First-principles data

Q: What does GW (G0W0@PBE) give for monoclinic ordered Hf0.5Zr0.5O2 in Pc ([010] axis strained uniaxially by +1.6%)?
A: The calculated smallest direct gap is 5.830 eV.

Task: estimate the DFT-PBEsol result for cubic CsPbF3 in Pm-3m (+1% uniaxial strain along [001], other dimensions held).
Answer: calculated smallest direct gap 2.525 eV

Q: What does HSE06@PBE give for cubic LaAlO3 in Pm-3m (+0.8% biaxial strain in the (001) plane)?
A: The calculated smallest direct gap is 5.227 eV.
As measured, unstrained LaAlO3 (R-3c) has a band gap of 5.6 eV (single crystal, optical measurement).

Task: estimate the DFT-PBEsol result for monoclinic CO8Si3 in C2 ((001) biaxial strain, ε = -1.5%).
Answer: calculated smallest direct gap 5.902 eV

Q: What does HSEsol give for orthorhombic AlAsGaSb in Pmm2 (remark: doubtful: the step to a band edge, which was taken from another method's bands, may not hold here)?
A: The calculated smallest direct gap is 0.977 eV.

Task: estimate the GW (G0W0@PBE) result for hexagonal LiRbS in P63/mmc.
Answer: calculated smallest direct gap 4.163 eV

Task: estimate the HSE06@PBE result for CuPt-type In0.5Ga0.5P.
Answer: calculated smallest direct gap 1.190 eV
When In0.5Ga0.5P (R3m) is measured, the band gap is 1.85 eV (CuPt-ordered, 298 K, ordered alloy, smallest gap observed).

Q: What does HSE06@PBE give for NaMgBO3 in C2/c?
A: The calculated smallest direct gap is 5.360 eV.

Q: What does hybrid DFT (HSE06) give for GaIn2BN4 in Pm?
A: The calculated smallest direct gap is 1.442 eV.

Q: What does GLLB-SC give for Ga2AlN3 in Immm?
A: The calculated smallest direct gap is 2.979 eV.
In experiments on Ga2AlN3 (alloy, P63mc), the band gap is 4.09 eV (film, photoluminescence peak).

Q: What does HSE06@PBE give for tetragonal IOY in P4/nmm?
A: The calculated smallest direct gap is 4.710 eV.

Task: estimate the HSE06@PBE result for fluorite CdF2 ([110] axis strained uniaxially by -3%).
Answer: calculated smallest direct gap 5.539 eV
Measurements on unstrained CdF2 (Fm-3m) find a smallest direct gap of 8.7 eV.

Q: What does GW (G0W0@PBE) give for zinc-blende AlN ((001) biaxial strain, ε = -1.6%)?
A: The calculated smallest direct gap is 5.676 eV.
In the lab, AlN (F-43m) shows a smallest direct gap of 5.93 eV (film, spectroscopic ellipsometry).

Q: What does GW (G0W0@PBE) give for tetragonal GaIn2P3 in I-4m2 ((110) biaxial strain, ε = -3%)?
A: The calculated smallest direct gap is 1.527 eV.

Task: estimate the PBEsol0 result for trigonal As2In6P3Sb in P31m ((0001) biaxial strain, ε = +2%).
Answer: calculated smallest direct gap 0.477 eV

Q: What does r2SCAN+rVV10 give for tetragonal ordered Mg0.6Zn0.4Se in I4/mmm (pressure: 20 GPa)?
A: The calculated smallest direct gap is 1.179 eV.

Q: What does GW (G0W0@PBEsol) give for cubic AlB3P4 in P-43m ([111] axis strained uniaxially by +1%)?
A: The calculated smallest direct gap is 1.463 eV.

Task: estimate the DFT (r2SCAN) result for 2H-Se2W ((0001) biaxial strain, ε = -1.6%).
Answer: calculated smallest direct gap 1.913 eV
In the lab, unstrained Se2W (2H, P63/mmc) shows a smallest direct gap of 1.71 eV (77 K, A exciton transition energy, exciton binding not added).

Task: estimate the HSE06@PBE result for tetragonal AgF2Na in P4/mmm.
Answer: calculated smallest direct gap 4.053 eV

Q: What does DFT-PBE give for Pb2GaSbO6 in P4/mmm?
A: The calculated smallest direct gap is 0.613 eV.

Q: What does DFT-PBEsol give for tetragonal Ba3Si2 in P43212?
A: The calculated smallest direct gap is 0.412 eV.

Q: What does HSE06@PBE give for monoclinic Al2NbS8Ta in C2?
A: The calculated smallest direct gap is 2.661 eV.

Q: What does mBJ give for tetragonal ordered Cd0.5Zn0.5S in P-4m2?
A: The calculated smallest direct gap is 2.897 eV.

Task: estimate the PW91 result for Li2HfMoO6 in C2 (-1.6% biaxial strain in the (010) plane).
Answer: calculated smallest direct gap 2.617 eV